Calculations on ZnIn2Cl4 in C2/m with r2SCAN+rVV10 (remark: without LO-TO splitting) yield a highest-frequency Γ mode without LO–TO splitting of 267 cm^-1.
With PBEsol, we obtain for Bi2VO5 in Cmc21 (remark: without LO-TO splitting) a highest-frequency Γ mode without LO–TO splitting of 755 cm^-1.
With PET-MAD-S 1.6+D3(BJ) (machine-learned potential), we obtain for 1T-HfSe2 (-0.8% uniaxial deformation along [1-100]) (remark: without LO-TO splitting) a highest-frequency Γ mode without LO–TO splitting of 232 cm^-1.
With r2SCAN, we obtain for Sr2GeO4 in Ama2 (-2% biaxial strain in the (010) plane) (remark: without LO-TO splitting) a highest-frequency Γ mode without LO–TO splitting of 766 cm^-1.
Calculations on HfIrCu in Cmcm (+1.6% (010) biaxial strain) with r2SCAN (remark: without LO-TO splitting) yield a highest-frequency Γ mode without LO–TO splitting of 215 cm^-1.
With WC, we obtain for MgHfPtZn in F-43m (under an applied pressure of 15 GPa) (remark: without LO-TO splitting) a highest-frequency Γ mode without LO–TO splitting of 332 cm^-1.
With PET-MAD-S 1.6+D3(BJ) (machine-learned potential), we obtain for KMg4As3 in P4/mmm (remark: without LO-TO splitting) a highest-frequency Γ mode without LO–TO splitting of 320 cm^-1.
When CO2 (alpha-CO2 (cubic), Pa-3) is measured, the highest zone-centre phonon is 2344 cm⁻¹ (film, 65 K, infrared transmission spectroscopy). With HSE06+D3, we obtain for CO2 in P4_2/mnm (remark: without LO-TO splitting) a highest-frequency Γ mode without LO–TO splitting of 2431 cm^-1.
Calculations on CdLa2VO6 in R-3 (lattice fixed to that of MgLa2VO6) with PET-OMat-S (machine-learned potential) (remark: without LO-TO splitting) yield a highest-frequency Γ mode without LO–TO splitting of 769 cm^-1.
Calculations on AlB2PAs2 in Imm2 (under an applied pressure of 5 GPa) with PBEsol (remark: without LO-TO splitting) yield a highest-frequency Γ mode without LO–TO splitting of 746 cm^-1.
With PET-MAD-S 1.6 (machine-learned potential), we obtain for TiPtAuAg in I-4m2 (remark: without LO-TO splitting) a highest-frequency Γ mode without LO–TO splitting of 204 cm^-1.
With r2SCAN, we obtain for PdCuZn in I4mm (on the lattice of PdAuZn) (remark: without LO-TO splitting) a highest-frequency Γ mode without LO–TO splitting of 144 cm^-1.
In the lab, unstrained RbBrF6 (R-3) shows a highest zone-centre phonon of 564 cm⁻¹ (powder, Raman spectroscopy at room temperature). Calculations on RbBrF6 in R-3m (-1.5% biaxial strain in the (10-10) plane) with PET-OMat-S (machine-learned potential) (remark: without LO-TO splitting) yield a highest-frequency Γ mode without LO–TO splitting of 539 cm^-1.
With PBEsol, we obtain for Ti2TaCd in Fm-3m (remark: without LO-TO splitting) a highest-frequency Γ mode without LO–TO splitting of 230 cm^-1.
Calculations on In2S2Te in R3m with rVV10 (remark: without LO-TO splitting) yield a highest-frequency Γ mode without LO–TO splitting of 244 cm^-1.
Calculations on InGa2N2As in P3m1 (ε_biax = +3.6% in the (10-10) plane, all other strains zero) with SevenNet-l3i5 (machine-learned potential) (remark: without LO-TO splitting) yield a highest-frequency Γ mode without LO–TO splitting of 467 cm^-1.